Computed values

Formula & Space group & Theory & Result & lab value \\
\hline
Ba$_2$S$_3$ & I4$_1$md, tetragonal & r2SCAN+rVV10 & computed minimum direct band gap 1.80 eV & - \\
olivine-type LiScSiO$_4$ & - & HSE06 & computed minimum direct band gap 6.65 eV & - \\
clinobarylite (BaBe$_2$Si$_2$O$_7$) & - & HSE06 & computed minimum direct band gap 7.98 eV & - \\
Ba$_3$SiO & Pnma, orthorhombic & HSE06 & computed minimum direct band gap 0.69 eV; computed band-gap energy (incl. SOC) 0.70 eV; density 4.92 g cm⁻³; energy above the convex hull of competing phases -3 meV atom⁻¹ & band gap = 0.62 eV (orthorhombic inverse perovskite, ceramic, 300 K, diffuse reflectance) \\
Tl2Cu2SnS4 & Ibam & HSE06 & computed minimum direct band gap 1.54 eV & - \\
Cs2AgNbS4 & Fddd & HSE06 & computed minimum direct band gap 3.28 eV & - \\
Mg2VO3 & Immm & HSE06 & computed minimum direct band gap 3.36 eV; density 4.30 g cm⁻³; energy above the convex hull of competing phases 0 meV atom⁻¹ & - \\
InGeSe & R$\bar{3}$m, rhombohedral & HSE06 & computed minimum direct band gap 0.78 eV; computed band-gap energy (incl. SOC) 0.75 eV & - \\